First-principles data

When Fe3Ge [Fm-3m] is calculated with PBEsol, the elastic modulus C12 is 199.3 GPa, the elastic modulus C44 is 145.8 GPa, the highest spin magnetic moment among all atomic sites is 2.521 Bohr magnetons, the polycrystalline Poisson's ratio ν (Hill average) is 0.335, the longitudinal sound speed in the polycrystalline material is 6.103 km s⁻¹ and the polycrystalline transverse sound velocity is 3.041 km s⁻¹. Measurements on Fe3Ge (Pm-3m) find an ordered moment of 2.2 μB (for Fe, by magnetisation measurements).